* LaSr4 (space group R-3m): r2SCAN (remark: doubtful) bulk resistivity at room temperature 72.2 micro-ohm cm
* Fe2Pt (space group Cmmm): HISS (remark: doubtful: it relaxed to a cell whose proportions differ from the given one's by over 8%) calculated VBM–CBM gap 0.00 eV
* Ge (germanium) (space group C2/m): PET-OMAD-S (machine-learned potential) directionally averaged lattice thermal conductivity κL at 300 K 14.21 W/mK, average κL at 300 K (isotopically pure) 15.01 W/mK [experiment: Ge (Fd-3m): thermal conductivity = 58 W/(m K) (300 K)]
* Al3GaS6 (space group P1): WC cell volume per atom 21.3 A^3/atom
* tetragonal barium peroxide: r2SCAN one-third of the trace of the high-frequency dielectric tensor 3.357, polarization-averaged long-wavelength refractive index 1.832, signed birefringence (nε − nω) 0.069 [experiment: refractive index = 1.775 (at 589 nm, middle principal value)]
* Al5Sb3Se3 (space group Pmm2): r2SCAN calculated smallest valence-to-conduction band gap at the same k-point 1.160 eV
* HgBe4S5 (space group I-4m2): PBE0 calculated VBM–CBM gap 3.86 eV
* Li3BrICl (space group Cc), -1.5% biaxial strain parallel to (100): PBEsol strain energy per atom 1.292 meV/atom, mean in-plane stress σ∥ (positive = tensile) -0.559 GPa